First-principles data

When CuAu-ordered In<sub>0.5</sub>Ga<sub>0.5</sub>Sb (space group P-4m2) (biaxially strained by -1% in the (001) plane) is calculated with revPBE, the calculated band gap is 0.00 eV. As measured, unstrained In0.5Ga0.5Sb (alloy, F-43m) has a band gap of 0.43 eV.
We ran PET-OMat-S (machine-learned potential) on Bi<sub>2</sub>FeAlO<sub>6</sub> (space group R3) (biaxially strained by -1% in the (0001) plane) (remark: not the ground state) and found that its energy relative to the unstrained cell is 2.534 meV/atom and its mean in-plane stress, positive in tension is -3.424 GPa.
We ran GGA-PBEsol on ZnScAlO4 (space group Imma) and found that its bulk modulus is 175 GPa.
When InAlAsSb (space group P-4m2) is calculated with GGA-PBEsol, the formation energy is -0.16 eV per atom.
When MoReSe<sub>4</sub> (space group P-6m2) is calculated with rev-vdW-DF2, the volume is 20.7 Å³ per atom.
When WNi (space group P4/mmm) is calculated with PET-OMat-S (machine-learned potential), the formation energy is 0.07 eV per atom.
We ran GGA-PBE on ScInZn2Al2O8 (space group Pm) (at 3 GPa) and found that its mean electron effective mass is 0.32 electron masses.
When Pb2HgSn2Te5 (space group P4mm) is calculated with r²SCAN, the lattice constant a is 4.448 Å, the lattice constant c is 16.05 Å, the density is 7.793 g/cm³, the mean distance to the nearest neighbour is 3.099 Å, the shortest distance from Pb to its first shell of neighbours is 3.091 Å and the longest distance from Pb to its first shell of neighbours is 3.522 Å.
We ran PBE+D3(BJ) on TaMoSe<sub>4</sub> (space group P-6m2) (+3% [11-20] uniaxial strain, lateral dimensions fixed) and found that its mean distance to the nearest neighbour is 2.560 Å, its shortest distance from Ta to its first shell of neighbours is 2.579 Å and its longest distance from Ta to its first shell of neighbours is 2.599 Å.
We ran r2SCAN+rVV10 on a sheet of HfZrSn2Se8 (on the lattice of HfZrSn2S8) and found that its electron affinity is 5.08 eV.
When cubic BaTiO<sub>3</sub> (space group Pm-3m) (biaxially strained by -0.8% in the (001) plane) is calculated with PET-MAD-S 1.6 (machine-learned potential) (remark: without LO-TO splitting), the highest zone-center phonon frequency is 468 cm⁻¹. Experimentally, unstrained BaTiO3 (P4mm) has a highest zone-centre phonon of 519 cm⁻¹ (polycrystal, Raman).
When Ga<sub>2</sub>AlSbAs<sub>2</sub> (space group I-4m2) is calculated with TPSS, the mean electron effective mass is 0.04 electron masses.
We ran TPSS on BaCaSn2O6 (space group Amm2) (on the lattice of BaCaTi2O6) and found that its calculated band gap is 2.78 eV.
When Ba<sub>2</sub>SrPbHf<sub>4</sub>O<sub>12</sub> (space group I4/mmm) (-1.6% [100] uniaxial strain) is calculated with GGA-PBE, the volume is 14.4 Å³ per atom.
We ran GGA-PBE on MnAu<sub>2</sub> (space group I4/mmm) (biaxially strained by +1.5% in the (001) plane) and found that its density of states within about 0.2 eV of the Fermi level is 0.313 states/eV per atom, its mean Fermi velocity is 8.276 10⁵ m/s, its spin polarisation near the Fermi level is -1.52 % and its largest spin moment on one atom is 4.291 μB. Experiment gives unstrained MnAu2 (CaC2 type, I4/mmm) an ordered moment of 3 μB (for Mn).
When CuAlSSe (space group R3m) is calculated with GGA-PBE, the lowest optical phonon at the zone centre (negative if imaginary) is 55.20 cm⁻¹.
When V<sub>2</sub>Se<sub>5</sub> (space group Cmmm) is calculated with GGA-PBE, the largest spin moment on one atom is 0.767 μB.
When Pd3Ni3GeSi2 (space group P-6) is calculated with GGA-PBE, the density of states within about 0.2 eV of the Fermi level is 0.262 states/eV per atom.
We ran GGA-PBE on HfWVC<sub>3</sub> (space group P-3m1) (P-3m1 ordered phase, 0% dissimilar pairs) and found that its density of states within about 0.4 eV of the Fermi level is 0.439 states/eV per atom and its energy relative to the P3m1 order is 19.30 meV/atom.
When Sc<sub>2</sub>GeHfO<sub>7</sub> (space group Cm) is calculated with r²SCAN, the mean electron effective mass is 1.74 electron masses.
We ran GGA-PBEsol on HfSi<sub>4</sub>C<sub>3</sub>Ge<sub>2</sub> (space group I-4m2) (-2% [001] uniaxial strain) (remark: doubtful) and found that its energy relative to the unstrained cell is 2.904 meV/atom.
We ran GGA-PBEsol on LaAl<sub>3</sub>C<sub>3</sub> (space group P6<sub>3</sub>/mmc) (biaxially strained by +2.4% in the (0001) plane) and found that its lattice constant a is 3.556 Å, its lattice constant c is 17.65 Å, its density is 4.397 g/cm³, its mean distance to the nearest neighbour is 2.148 Å, its shortest distance from C to its first shell of neighbours is 1.986 Å and its longest distance from C to its first shell of neighbours is 2.160 Å.
We ran r²SCAN on ordered GeSe<sub>0.4</sub>Te<sub>0.6</sub> (space group R-3m) (remark: doubtful: the gap is so narrow that the bands may be inverted) and found that its mean electron effective mass is 0.09 electron masses.
When tetragonal AgI (space group P4/nmm) is calculated with HSE, the calculated band gap is 1.96 eV. Experimentally, AgI (cubic) has a band gap of 2.8 eV.